When the NC–Si(O)–O–Si–H surface dimer under +1% strain is calculated with r2SCAN ΔSCF with a full core hole, the shift in 2p binding energy of the Si atom on the right is 1.06 eV. We ran r2SCAN+rVV10 on Cl6K2Pb [Fm-3m, #225] and found that its formation energy per atom is -1.58 eV/atom. We ran r2SCAN+rVV10 on the Cu2Ge2Th(103) surface [I4/mmm, #139] and found that its surface energy σ is 1.15 J m-2. When Ag2AsRbS4 [I222, #23] is calculated with r2SCAN+rVV10, the net magnetic moment μ is 0.00 μB/atom. We ran VASP (LDA) on Zn knocked out of GaAs and found that its threshold displacement energy is 5.76 eV, its critical electron energy for knock-on displacement is 150 keV, its formation energy of the Frenkel defect is 3.36 eV and its energy barrier to the displaced atom's return is 0.217 eV. We ran r²SCAN on La2Rh2Ga [C2/c] and found that its formation energy per atom is -0.85 eV/atom. When the SbYZr(001) surface [I4/mmm, #139] is calculated with PET-MAD, the transition-state energy ETS for dissociative adsorption of H2 (ML force field for both relaxation and energies) is 0.76 eV and the machine-learned force field (MLFF) energy of side-by-side H2 dissociation products at MLFF-optimized geometries is -0.03 eV. When AsF9Pb [C2/c, #15] is calculated with r²SCAN, the mean atomic volume is 13.9 A^3/atom. When LaCu2P2 [I4/mmm] is calculated with r²SCAN, the net magnetic moment μ is 0.00 μB/atom. Experiment gives BaH2O2 (phase not stated) a formation enthalpy of -946.4 kJ/mol (298 K). Experiment gives BaH2O2 (P21/c) a volume of 12.54 Å³/atom (295 K, diffraction). When BaH2O2 [C2, #5] (compare: structure) is calculated with GGA-PBE, the DFT-PBE atomic volume is 14.34 A^3/atom and the formation energy (DFT-PBE) is -1.782 eV/atom. We ran HSE06 on K2O3Pb2 [I213, #199] and found that its computed minimum vertical gap between the valence and conduction bands is 2.45 eV. Experiment gives ThAl2 (P6/mmm) a formation enthalpy of -140 kJ/mol (298 K, direct synthesis calorimetry). We ran GGA-PBE on ThAl2 [P6/mmm] and found that its formation energy per atom is -0.45 eV/atom. We ran r²SCAN on RhPdSi2 [P21/m] and found that its net magnetic moment μ is 0.00 μB/atom. When diamond (C), doped with 10^17.4 cm⁻³ Be, grown at 1100 °C is calculated with VASP (PBEsol) (remark: an upper limit), the log₁₀ of the concentration of compensating charges in cm⁻³ is 12. We ran HSE06+D3 on Bi4Cl7O4Y [P-1, #2] and found that its mean atomic volume is 20.8 A^3/atom. We ran HSE (25% exact exchange, 33% in cubic BN) defect energies in mass action on Be-doped BAs (10^18.75 cm⁻³) grown at 900 °C with an anion share of 1 and found that its base-10 logarithm of the hole concentration per cm³ is 18.75, its log10 of the solubility limit in cm⁻³ is 18.97 and its supersaturation expressed as a chemical potential difference is -0.104 eV. When ClGdH [R-3m, #166] is calculated with r2SCAN+rVV10, the density ρ is 5.63 g/cm³, the energy relative to competing phases is -55 meV per atom, the E_coh is 4.30 eV/atom and the electronic density of states at the Fermi level N(EF) is 0.13 per eV per atom. We ran r2SCAN+rVV10 on LaPt [Cmcm] and found that its density ρ is 11.14 g/cm³, its energy relative to competing phases is -95 meV per atom, its E_coh is 6.41 eV/atom and its electronic density of states at the Fermi level N(EF) is 0.73 per eV per atom. We ran r²SCAN on the GePrRh(001) surface [P4/nmm, #129] and found that its surface energy σ is 0.52 J m-2. When Po (Pm-3m) is measured, the volume is 37.43 Å³/atom (283 K, diffraction). We ran r2SCAN+rVV10 on Po [Pm-3m, #221] and found that its mean atomic volume is 36.5 A^3/atom. We ran GGA-PBE on the KPt2(0001) surface [P6/mmm, #191] (another cut) and found that its surface energy σ is 0.64 J m-2. When Bi2Ca4Te [Pbam, #55] is calculated with HSE06, the computed E_gap is 0.96 eV. When the AuSc2(010) surface [Pnma, #62] is calculated with r²SCAN, the surface energy σ is 1.51 J m-2. We ran RPBE on the GaMg4PtRh3(001) surface [Amm2, #38] and found that its RPBE ΔE_ads(*H) is -0.25 eV, its DFT-RPBE CO adsorption energy is -0.48 eV and its H adsorption energy minus CO adsorption energy (RPBE) is 0.22 eV.